Within DFT (PBEsol), cubic NbN is found to have a cell volume per atom of 11 A^3/atom. In experiments on it, the volume is 10.47 Å³/atom (diffraction).
Within AM05, neutral Nb_Ta in ordered Ta₀.₅Nb₀.₅Al₃ [Cmmm] (simulation box of 32 atoms) is found to have an electronic density of states near the Fermi level (within about 0.4 eV) of 0.166 states/eV per atom.
Within HSE06@PBE, anatase-type SnO₂(100) (6.0 Å thick film) is found to have an ionization energy of 7.9 eV. When SnO2 (P42/mnm) is measured, the ionisation energy is 7.9 eV.
GaAlNAs [P3m1] was studied in DFT (PBE), where its cell volume per atom equals 17 A^3/atom.
Within DFT (PBEsol), ordered Sc₀.₆Al₀.₄N [Immm] (remark: doubtful) is found to have an ε_∞ (isotropic average) of 8.927 and a static refractive index n(0) averaged over directions of 2.988.
Within DFT (PBEsol), the (110) surface of L10 NiFe [P4/mmm] (8.7 Å film) is found to have an E_surf of 2.8 J m-2.
Within DFT (PBE), Os₂Ru₂GeSn₃ [P1] is found to have a cell volume per atom of 17 A^3/atom.
An ultrathin sheet of BiP₂V₃C₆ was studied in DFT (PBEsol), where its calculated bandgap equals 0.1 eV.
Within SevenNet-l3i5 (machine-learned potential), MgCdZnO3 [Cm] is found to have an isotropic shear modulus μ (Hill approximation) of 31.78 GPa, an E_VRH of 86.92 GPa and a Poisson's ratio (Hill) of 0.367.
A neutral Si vacancy (site 2 of 13) in GeSi13 [R3m] (42-atom cell) was studied in DFT (PBE), where its mean radial shift ⟨Δr⟩ of the defect's first neighbours (negative if inward) equals -0.254 angstrom and its maximum host-atom displacement Δr_max equals 0.563 angstrom.
NaLiSb₂Se₄(010) [Cm] (5.7 Å thick film) was studied in SCAN, where its CBM depth below vacuum equals 4.4 eV.
An ultrathin sheet of Sn₂Ge₂SSe₃ [Pm] (1 monolayer) was studied in rev-vdW-DF2 (remark: doubtful), where its ionization energy equals 4.9 eV.
Within r2SCAN+SOC, Sc_Ti in titanium tantalum silicide TiTaSi₄ [C2] (on 1 of 5 sublattice sites) (remark: doubtful: it includes the strain energy of another functional's geometry) is found to have a substitution energy E_sub of 0.0 eV.
Within DFT (PBE), the (010) surface of PtCuSn2 [Pnnm] (14.1 Å film) is found to have an electron work function of 4.3 eV.
ordered ThAs₀.₇₅P₀.₂₅ [Im-3m] was studied in PET-MAD-S 1.6 (machine-learned potential), where its ΔH_f equals -1.2 eV per atom.
Within DFT (PBE), β-TaNO(001) (7.7 Å thick film) is found to have a CBM depth below vacuum of 4.9 eV.
Within DFT (PBEsol), GaAlN2 [P1] (remark: doubtful: it relaxed to a cell whose proportions differ from the given one's by over 8%) is found to have a calculated largest E_g near the Fermi energy of 2.969 eV and a calculated HOMO-LUMO energy gap ΔE_HL of 2.969 eV.
Zn substituting for In in InSn [Pm-3m] (1 in 16) was studied in r2SCAN meta-GGA (remark: doubtful), where its electronic density of states near the Fermi level (within about 0.4 eV) equals 0.457 states/eV per atom.
Within TPSS, ordered Ga₀.₄Al₀.₆As(100) [Imm2] (8.1 Å thick film) (remark: doubtful: it includes the strain energy of another functional's geometry) is found to have an E_surf of 0.7 J m-2.
Within DFT (PBE), InAlBAs₃(11-20) [P3m1] (3.9 Å thick film) is found to have a mean distance to the closest neighbouring atom of 2.261 angstrom, a z_max − z_min of the slab's atomic positions of 3.003 angstrom and a min. internuclear distance of 2.002 angstrom.
Within DFT (PBE), Cl_S in ordered CdS₀.₅Se₀.₅ [P4/mmm] (on 1 of 8 sublattice sites) (remark: doubtful: it includes the strain energy of another functional's geometry) is found to have a substitution energy E_sub of -0.9 eV.
Within DFT (PBE), the (100) surface of GaAl [Aem2] (4.6 Å film) is found to have an electronic density of states near the Fermi level (within about 0.2 eV) of 0.493 states/eV per atom.
Within DFT (PBE), Si₃C₂ [Cm] is found to have a cell volume per atom of 12 A^3/atom.
Within r2SCAN+SOC, Cu_Ir (next to 3 Ga and 6 Th) in intermetallic ThIrGa [P31m] (on 1 of 9 sublattice sites) is found to have an electronic density of states near the Fermi level (within about 0.4 eV) of 0.571 states/eV per atom.
HfZrN2 [P4/mmm] (under +1% of biaxial strain in the (001) plane) was studied in DFT (PBEsol), where its electronic density of states near the Fermi level (within about 0.4 eV) equals 0.306 states/eV per atom.
Zn_Pd in intermetallic Au₂PdSn₃ [P-3m1] (25% Zn-doped) was studied in DFT (PBEsol), where its unit cell dimension a equals 4.256 angstrom, its lattice parameter c equals 16.52 angstrom, its average nearest-neighbor distance at the 8-coordinate dopant site equals 2.759 angstrom and its relative change in volume per atom equals 0.945 %.
Neutral V_Sb (6-fold site) in Bi₂SbTe₃ [P3m1] (simulation box of 36 atoms) was studied in PBE+D3, where its calculated HOMO-LUMO energy gap ΔE_HL equals 0.000 eV.
The (010) surface plane of vanadium niobium oxide VNbO₄ [P2₁/c] (9.4 Å thick film) was studied in r2SCAN+D3(BJ), where its magnetic moment equals 0.3 μ_B/atom.
Ge_Si in strontium silver silicide SrAg₂Si₂ [I4/mmm] (on 1 of 10 sublattice sites) was studied in DFT (PBE), where its substitution energy E_sub equals -0.1 eV.
CsRbZrCl6 [F-43m] was studied in PET-OMat-S (machine-learned potential), where its cell volume per atom equals 33 A^3/atom.
Within LAK, TiAl4 [C2/m] is found to have an electronic density of states near the Fermi level (within about 0.4 eV) of 0.506 states/eV per atom.
Within r2SCAN meta-GGA, ordered Zr₀.₅Ti₀.₅Si(010) [Pmc2₁] (10.3 Å thick film) is found to have an electronic density of states near the Fermi level (within about 0.2 eV) of 0.660 states/eV per atom.